Relaxed structures from a DFT study of interstitial Au in MgAl2O4 (Fd-3m)

They can include metastable forms and reference structures, such as a clean host or a free molecule. Learned potentials proposed many of the starting structures, and made any amorphous part.

A periodic cell (Al24AuMg12O48, charge +1), relaxed in DD-RSH-CAM with forces of up to 0.26 eV/Å left:
85
Lattice="-8.0847 -4.0424 4.0424 -4.0424 4.0424 8.0847 -4.0424 8.0847 -4.0424" pbc="T T T"
Al -4.058 6.068 -2.074
O -5.961 6.18 -1.947
O -4.138 6.174 -0.187
Al -2.021 1.993 -0.084
O -9.975 3.948 -0.089
Al -6.052 6.068 -0.058
O -5.881 7.939 -0.142
O -3.949 1.927 0.045
Al -8.075 4.069 0.008
O -6.177 4.196 0.129
O -7.972 5.971 0.138
Mg -7.058 1.033 1.036
Mg -11.155 5.074 0.965
O -2.069 1.882 1.739
Mg -6.112 8.34 1.77
O -3.921 0.155 1.873
O -10.229 1.885 1.853
Al -3.992 2.084 1.884
O -7.936 4.178 1.944
O -6.184 6.112 1.924
Al -2.023 0.014 1.961
Al -6.033 4.081 2.017
O -4.213 4.108 2.037
Al -8.136 6.032 2.031
O -8.226 -0.102 2.099
O -12.235 3.919 2.073
O -10.049 6.169 2.134
O -5.916 2.146 2.197
O -8.252 7.895 2.209
Mg -9.172 3.064 2.98
Mg -5.042 -0.938 3.065
Mg -4.908 6.915 3.19
O -3.602 2.479 3.558
O -8.225 -1.907 3.884
O -10.038 -0.125 3.865
O -8.251 6.166 3.933
O -10.057 7.964 3.925
Al -8.191 -0.023 4.033
Al -6.334 2.052 4.027
O -5.915 3.896 3.954
Al -12.11 4.037 3.957
Al -3.953 4.128 4.022
Al -10.154 6.058 4.044
O -6.175 8.192 4.002
O -8.121 1.92 4.138
Al -8.147 8.079 4.067
O -7.983 9.977 4.12
O -6.333 0.112 4.162
O -10.265 4.152 4.163
O -12.036 5.94 4.162
Au -4.02 1.187 4.857
Mg -11.094 1.058 4.984
Mg -7.106 5.04 5.048
Mg -11.161 9.123 5.033
O -6.336 1.898 5.949
O -3.889 4.148 5.949
O -7.971 8.186 5.901
O -8.113 0.097 5.959
O -12.142 4.145 5.968
O -10.251 5.938 5.954
Al -6.066 8.075 6.024
Al -6.269 -0.039 6.096
Al -8.197 2.021 6.086
Al -10.134 4.047 6.074
Al -12.094 6.13 6.086
O -5.945 6.179 6.106
Al -14.119 8.114 6.079
O -10.055 2.17 6.199
O -8.252 3.938 6.152
O -13.947 6.195 6.228
O -12.207 8.004 6.211
Mg -5.07 3.006 7.01
Mg -9.121 7.107 7.047
Mg -9.274 -1.088 7.132
O -8.212 2.185 7.971
O -10.014 3.954 7.974
O -12.203 6.216 8.011
Al -8.089 4.059 8.051
O -6.202 4.137 8.111
Al -14.133 6.109 8.087
Al -10.052 2.062 8.155
O -10.103 0.234 8.26
O -11.926 1.892 8.286
Al -12.089 2.021 10.138
O -10.195 1.955 10.063

A periodic cell (Al24AuMg12O48, net moment 1 μB), relaxed in DD-RSH-CAM with forces of up to 0.14 eV/Å left:
85
Lattice="-8.0847 -4.0424 4.0424 -4.0424 4.0424 8.0847 -4.0424 8.0847 -4.0424" pbc="T T T"
Al -4.037 6.049 -2.096
O -5.93 6.146 -1.98
O -4.117 6.155 -0.204
O -5.859 7.903 -0.22
Al -2.05 1.945 -0.092
O -9.95 3.969 -0.084
Al -6.015 6.016 -0.064
Al -8.05 4.068 0.003
O -3.958 1.881 0.068
O -6.152 4.135 0.086
O -7.919 5.956 0.129
Mg -11.134 5.099 0.957
Mg -7.093 1.018 1.053
Mg -6.113 8.595 1.496
O -2.056 1.821 1.716
Al -2.018 -0.033 1.931
O -3.928 0.109 1.884
O -10.23 1.913 1.88
O -7.924 4.153 1.926
O -6.052 5.886 1.882
Al -3.951 2.027 1.968
O -12.206 3.907 2.042
Al -5.992 4.026 1.996
Al -8.015 6.021 2.039
O -8.256 -0.124 2.117
O -4.154 3.96 2.055
O -9.981 6.228 2.096
O -5.923 2.112 2.194
O -7.646 7.753 2.313
Mg -9.176 3.086 2.973
Mg -5.064 -0.95 3.099
Mg -5.005 6.95 3.14
O -3.412 2.377 3.651
O -9.987 7.985 3.842
O -8.268 -1.945 3.878
O -10.088 -0.155 3.861
O -5.91 3.86 3.943
Al -12.091 4.023 3.91
Al -8.268 -0.047 4.023
Al -6.377 2.041 4.016
Al -3.936 4.041 4.036
Al -10.12 6.072 4.011
O -8.242 6.102 3.965
Al -8.035 8.052 4.037
O -6.477 0.053 4.121
O -8.179 1.92 4.131
O -10.275 4.169 4.143
O -12.037 5.959 4.129
O -7.94 9.965 4.105
O -6.07 8.218 4.173
Mg -11.13 1.019 4.998
Au -4.363 1.089 4.965
Mg -11.143 9.124 4.979
Mg -7.097 4.979 5.057
O -12.183 4.181 5.921
O -10.26 5.953 5.928
O -7.968 8.174 5.889
O -8.211 0.082 5.964
O -6.495 1.944 5.991
O -3.9 4.136 5.958
Al -6.068 8.071 6.025
Al -6.387 -0.014 6.056
Al -8.288 2.03 6.082
Al -10.176 4.063 6.066
O -5.973 6.141 6.118
Al -12.079 6.171 6.078
O -10.124 2.184 6.187
O -8.316 3.948 6.158
O -13.93 6.263 6.233
O -12.189 8.033 6.193
Mg -5.081 2.956 6.992
Mg -9.087 7.063 7.033
Mg -9.379 -1.127 7.158
O -8.279 2.183 7.979
O -10.068 3.957 7.969
O -12.188 6.225 7.999
Al -8.124 4.042 8.062
O -6.225 4.079 8.099
Al -14.105 6.104 8.106
Al -10.12 2.073 8.156
O -10.114 0.262 8.273
O -11.991 1.873 8.251
Al -10.08 0.057 10.131
Al -12.133 2 10.121
O -10.236 1.966 10.068

A periodic cell (Al24AuMg12O48, charge -1), relaxed in DD-RSH-CAM with forces of up to 0.21 eV/Å left:
85
Lattice="-8.0847 -4.0424 4.0424 -4.0424 4.0424 8.0847 -4.0424 8.0847 -4.0424" pbc="T T T"
Al -4.025 6.04 -2.106
O -5.91 6.115 -2.001
O -5.833 7.845 -0.272
O -4.096 6.136 -0.207
Al -2.068 1.912 -0.098
O -9.932 4.002 -0.067
Al -5.987 5.982 -0.059
Al -8.03 4.072 0.012
O -3.957 1.858 0.092
O -6.132 4.09 0.072
O -7.888 5.951 0.134
Mg -11.134 5.12 0.959
Mg -7.116 1.012 1.085
Mg -6.239 8.982 1.107
O -2.032 1.782 1.706
O -5.977 5.762 1.844
Al -1.992 -0.075 1.902
O -3.912 0.083 1.897
O -10.232 1.941 1.905
O -7.9 4.143 1.926
Al -3.899 1.972 2.044
O -12.187 3.894 2.029
Al -5.968 3.954 2.011
Al -7.92 6.039 2.032
O -8.29 -0.126 2.141
O -4.11 3.864 2.111
O -9.968 6.224 2.104
O -5.909 2.068 2.22
O -7.312 7.719 2.323
Mg -9.163 3.106 2.978
Mg -5.152 7.053 3.035
Mg -5.076 -0.93 3.142
O -3.234 2.312 3.732
O -9.976 7.981 3.838
O -8.307 -1.974 3.87
O -10.126 -0.166 3.882
Al -12.08 4.008 3.911
O -8.21 6.119 3.94
Al -8.313 -0.062 4.034
O -5.893 3.826 3.958
Al -10.106 6.092 3.994
Al -7.953 8.063 3.994
O -6.57 -0.016 4.105
O -8.205 1.918 4.138
Al -6.377 2.003 4.064
Al -3.913 4.002 4.057
O -10.269 4.195 4.13
O -12.087 5.965 4.127
O -7.921 9.969 4.096
O -6.033 8.266 4.261
Mg -11.166 0.999 5.037
Mg -7.096 4.954 5.043
Mg -11.143 9.13 4.951
Au -4.491 0.998 5.063
O -12.155 4.216 5.895
O -10.259 5.981 5.907
O -7.965 8.175 5.883
Al -6.408 -0.014 6.049
O -8.254 0.081 5.977
O -6.595 1.989 6.048
O -3.898 4.149 5.955
Al -8.341 2.042 6.089
Al -10.214 4.087 6.067
O -6.008 6.129 6.123
Al -12.074 6.181 6.089
Al -6.086 8.077 6.052
O -10.161 2.2 6.185
O -8.361 3.974 6.159
O -12.176 8.059 6.195
O -13.913 6.328 6.274
Mg -5.086 2.921 6.953
Mg -9.061 7.041 7.023
Mg -9.392 -1.088 7.132
O -8.329 2.195 7.996
O -10.094 3.984 7.974
O -12.174 6.235 8.01
Al -8.145 4.037 8.068
O -6.235 4.045 8.087
Al -14.09 6.113 8.123
O -12.055 1.907 8.216
Al -10.179 2.111 8.155
O -10.121 0.306 8.285
Al -12.172 2.011 10.1
O -10.264 2.001 10.073
Al -10.067 0.107 10.153

A periodic cell (Al24AuMg12O48, charge +4, atomic moments summing to 0.9 μB), relaxed in r2SCAN:
85
Lattice="-8.0847 -4.0424 4.0424 -4.0424 4.0424 8.0847 -4.0424 8.0847 -4.0424" pbc="T T T"
Al -4.035 6.084 -2.023
O -6.068 6.212 -1.901
O -9.97 3.955 -0.066
O -4.184 6.235 -0.115
O -6.115 8.012 -0.112
Al -2.051 2.037 -0.028
Al -8.093 3.957 0.048
Al -6.007 6.03 0.006
O -3.976 1.908 0.078
O -6.204 4.208 0.131
O -7.976 6.127 0.13
Mg -7.062 0.978 1.045
Mg -11.108 5.1 0.997
Mg -6.272 8.49 1.839
O -3.947 0.11 1.874
Al -1.978 0.052 1.911
O -10.219 1.908 1.913
O -2.191 1.914 1.884
Al -4.089 2.105 1.922
O -7.969 4.192 1.915
O -6.183 6.073 1.919
Al -10.107 0.008 2.046
Al -6.066 4.059 2.047
O -5.992 2.175 2.123
Al -8.11 6.018 2.131
Al -10.185 8.076 2.094
Mg -4.425 -1.805 2.226
O -8.22 -0.105 2.151
O -12.267 3.963 2.151
O -4.173 3.962 2.162
O -9.98 6.171 2.156
O -8.176 7.967 2.17
Mg -9.096 3.025 3.031
Mg -4.944 6.944 3.179
O -10.049 -0.102 3.939
O -4.239 2.062 3.873
O -9.929 7.912 3.918
O -8.231 -1.894 3.957
Al -8.183 -0.018 4.044
Au -4.117 0.084 4.046
O -5.95 3.946 3.953
Al -12.04 4.081 4.018
O -8.173 6.168 3.978
O -6.182 8.223 4.026
Al -6.175 2.102 4.054
Al -4.028 4.048 4.097
Al -10.089 6.033 4.064
Al -8.08 8.084 4.13
O -6.097 0.167 4.224
O -8.005 1.874 4.158
O -10.21 4.133 4.186
O -12.004 5.968 4.163
O -7.995 10.001 4.187
Mg -10.97 9.002 4.937
Mg -11.134 1.03 5.056
Mg -7.071 5.04 5.109
O -12.196 4.16 5.929
O -7.999 0.084 5.958
O -6.233 1.901 5.999
O -3.959 4.125 5.98
O -10.244 5.939 5.97
O -7.984 8.215 5.977
Al -8.122 1.995 6.076
Al -10.115 4.027 6.085
Al -12.103 6.124 6.075
O -10.016 2.116 6.204
O -8.216 3.888 6.168
O -13.985 6.249 6.214
O -5.964 6.202 6.164
O -12.211 8.151 6.22
Mg -9.152 -1.052 7.084
Mg -5.061 3.006 7.067
Mg -9.132 7.087 7.077
O -10.029 3.914 7.959
Al -8.119 4.065 8.003
O -12.207 6.176 7.982
Al -10.145 1.986 8.094
O -8.22 2.123 8.122
Al -14.147 6.124 8.13
O -10.231 0.075 8.212
O -6.212 4.158 8.155
O -11.99 1.852 8.271
O -10.265 1.88 10.017
Al -10.173 -0.016 10.121
Al -12.125 2.017 10.161
